Computed values

PbTiO$_3$ (space group Pm$\bar{3}$m, No. 221), cell parameters taken from PbHfO$_3$ | GW (G₀W₀@PBE) | calculated electronic band gap: 2.48 eV
6H-SiC (space group P63mc), started as P63mc (form 1) | GW (G₀W₀@PBE) | calculated electronic band gap: 2.86 eV [measured: band gap 2.9 eV (6H, 300 K, indirect)]
PtPdSe2S2 (space group P21), +3% uniaxial strain along [100], other dimensions held | DFT (PBE) (remark: doubtful: the gap is so narrow that the bands may be crossed or inverted) | calculated electronic band gap: 0.06 eV
InGaPAs (space group Pmm2, No. 25) | r2SCAN meta-GGA | calculated electronic band gap: 0.73 eV
CdZnSe$_2$ (space group R3m, No. 160), ε$_{biax}$ = -1% in the (0001) plane | DFT-LDA | calculated electronic band gap: 0.57 eV [measured: unstrained CdZnSe2 (alloy, F-43m): band gap 2.1 eV (experimental value quoted from Adachi's 2009 compilation)]
BiSbTe$_3$ (space group P3m1, No. 156), at a pressure of 0.5 GPa | rev-vdW-DF2 (remark: doubtful: the gap is so narrow that the bands may be crossed or inverted) | calculated electronic band gap: 0.08 eV
InGa2AlO6 (space group R3), R3 order with 77% unlike pairs | HSE06@PBE | calculated electronic band gap: 3.89 eV
SiSe2 (space group I-42d) | r²SCAN+D3(BJ) | calculated electronic band gap: 2.79 eV [measured: SiSe2 (phase not stated): band gap 2.4 eV]
HfZrO$_4$ (space group Pc, No. 7), ε$_{biax}$ = +1% in the (010) plane | GW (G₀W₀@PBE) | calculated electronic band gap: 5.40 eV
Fe$_2$Au$_3$Ni$_3$ (space group P$\bar{4}$m2, No. 115) | vdW-DF-cx | calculated electronic band gap: 0.00 eV
SnGeO$_4$ (space group Cmmm, No. 65), ε$_{biax}$ = +2% in the (001) plane | HSE03 | calculated electronic band gap: 2.40 eV
rock-salt MgS (space group Fm$\bar{3}$m, No. 225), shear strain of +3.6% between the [001] and [110] directions | B3LYP | calculated electronic band gap: 4.00 eV
LaScO$_3$ (space group P3m1, No. 156) | GW (G₀W₀@PBE) | calculated electronic band gap: 5.40 eV [measured: LaScO3 (Pnma): band gap 6.0 eV (onset of optical conductivity)]
TiYSc$_2$O$_6$ (space group R32, No. 155) | DFT (PBE) | calculated electronic band gap: 0.00 eV
Sr$_2$CP$_2$Cl$_2$ (space group C2/m, No. 12), ε$_{biax}$ = -1% in the (001) plane | DFT-LDA | calculated electronic band gap: 1.28 eV
Mg2TiSiO6 (space group R3), +0.8% biaxial strain in the (10-10) plane | DFT-LDA | calculated electronic band gap: 3.34 eV